compound & space group & system & theory & remark & result & measured \\
\hline
wurtzite gallium nitride & P6₃mc & - & GGA-PBE & - & calculated band gap 1.71 eV & band gap = 3.44 eV (hexagonal, 298 K) \\
CuInRbN₂ & P4̄m2 & - & LDA & - & volume 18.6 Å³ per atom & - \\
GeSi6C7 & I-4m2 & -2% biaxial strain in the (100) plane & GGA-PBE & - & lattice constant c 30.24 Å; density 3.722 g/cm³; mean distance to the nearest neighbour 1.875 Å; shortest distance from Ge to its first shell of neighbours 1.937 Å; longest distance from Ge to its first shell of neighbours 1.952 Å; strain normal to the (100) plane 0.664 % & - \\
NbHfN₂ & P6̄m2 & -1% strain applied along the [112̄0] axis & SevenNet-0 (machine-learned potential) & without LO-TO splitting & highest zone-center phonon 607 cm⁻¹ & - \\
AlGaInP₃ & P3m1 & - & LDA & doubtful: it includes the strain energy of another functional's geometry & formation energy -0.39 eV per atom & - \\
LiMg & Pm3̄m & cell parameters taken from MgAu & GGA-PBEsol & - & density of states within about 0.2 eV of the Fermi level 0.386 states/eV per atom; mean Fermi velocity 9.074 10⁵ m/s & - \\
In₂BiLaO₆ & P3̄m1 & under biaxial strain of -2.4% in the (0001) plane & GGA-PBEsol & - & hole mass (harmonic mean over directions) 1.872 m_e; energy relative to the unstrained cell 11.10 meV/atom; mean in-plane stress, positive in tension -4.938 GPa & - \\
MnFePt6 & P4/mmm & - & WC & - & density of states within about 0.2 eV of the Fermi level 0.828 states/eV per atom; spin polarisation near the Fermi level 1.12 %; largest spin moment on one atom 3.657 μB & - \\
K2AgTaS4 & Fddd & - & GGA-PBE & - & volume 29.2 Å³ per atom & volume = 27.69 Å³/atom (diffraction) \\
BiLiSe₂ & R3̄m & - & HSE06@PBE & - & calculated band gap 1.47 eV & - \\
zinc germanium nitride & P3m1 & - & PET-OMat-S (machine-learned potential) & - & shear modulus (Hill average) 80.03 GPa; Young's modulus (Hill average) 202.2 GPa; elastic constant C11 255.0 GPa; elastic constant C12 99.24 GPa; elastic constant C13 66.10 GPa; elastic constant C33 309.1 GPa & - \\
YScLa₂O₆ & P4/mmm & - & PET-OMat-S (machine-learned potential) & - & volume 14.8 Å³ per atom & - \\
In₂Ti₃Zr₃C₂ & P4mm & - & GGA-PBEsol & - & density of states within about 0.2 eV of the Fermi level 0.664 states/eV per atom & - \\
tantalum disulfide & - & 2D form, isotropic in-plane strain of +4% & GGA-PBEsol & without LO-TO splitting & highest zone-center phonon 383 cm⁻¹ & - \\
wurtzite silicon carbide & - & under biaxial strain of -1.5% in the (0001) plane & GGA-PBEsol & - & strain normal to the (0001) plane 0.326 % & - \\
Cd₃SSe₂ & Cc & - & PW91 & doubtful: it includes the strain energy of another functional's geometry & energy relative to the Imm2 order -0.318 meV/atom & - \\
ordered Ga₀.₅Al₀.₅N & R3̄m & under biaxial strain of +1% in the (0001) plane & GGA-PBEsol & - & volume 9.0 Å³ per atom & - \\
Ga₂B₃N₃As₂ & Cm & at a pressure of 6 GPa & GGA-PBE & - & calculated smallest direct gap 1.093 eV & - \\
CuAu-type copper indium diselenide & - & at a pressure of 1.5 GPa & GGA-PBEsol & - & volume 23.6 Å³ per atom & CuInSe2 (I-42d) at ambient pressure: volume = 24.26 Å³/atom (diffraction) \\
AuCuSn2 & P3m1 & -3.6% biaxial strain in the (0001) plane & r²SCAN & - & density of states within about 0.4 eV of the Fermi level 0.322 states/eV per atom; mean in-plane stress, positive in tension -6.288 GPa & - \\
ordered Ge₀.₂₅Si₀.₇₅O₂ & Cmmm & under biaxial strain of +2.4% in the (001) plane & GGA-PBEsol & - & electron effective mass 0.40 electron masses & - \\
ordered W₀.₅Mo₀.₅O₃ & Pmm2 & under biaxial strain of +2.4% in the (001) plane & GGA-PBE & - & volume 14.8 Å³ per atom & - \\
MnAuCs₂Cl₆ & P3̄m1 & at a pressure of 2 GPa & RPBE & - & density of states within about 0.2 eV of the Fermi level 0.415 states/eV per atom; spin polarisation near the Fermi level 86.21 %; largest spin moment on one atom 4.116 μB & - \\
Fe₂CTe & Pmc2₁ & - & SCAN & - & magnetic moment 0.47 μB per atom & - \\
Al₃Ga₂YN₆ & Cm & - & PET-OMat-S (machine-learned potential) & without LO-TO splitting & highest zone-center phonon 774 cm⁻¹ & - \\
TiSnSr₂O₆ & Pmm2 & - & GGA-PBEsol & - & volume 12.6 Å³ per atom & - \\
SrCaHfPbO6 & F-43m & - & r²SCAN & - & volume 14.3 Å³ per atom & - \\
fcc titanium & - & at a pressure of 2 GPa & MEAM (force field) & - & enthalpy relative to the P6/mmm structure -96.54 meV/atom & - \\
LaOBiS₂ & - & 2D form, isotropic in-plane strain of +1.6% & RPBE & - & electron affinity 4.28 eV & - \\
Pd₅PtMn₂ & P4/mmm & under biaxial strain of +1.6% in the (110) plane & GGA-PBEsol & - & density of states within about 0.2 eV of the Fermi level 1.056 states/eV per atom; spin polarisation near the Fermi level 5.04 %; largest spin moment on one atom 3.848 μB; energy relative to the unstrained cell 7.219 meV/atom; mean in-plane stress, positive in tension 5.065 GPa & - \\
MoNb & R3̄m & - & GGA-PBEsol & - & density of states within about 0.2 eV of the Fermi level 0.854 states/eV per atom; mean Fermi velocity 5.935 10⁵ m/s; energy relative to the Cmm2 structure 336.7 meV/atom & - \\
HfSTe & - & sheet, +0.5% biaxial strain in its plane & GGA-PBE & doubtful & work function 4.58 eV & - \\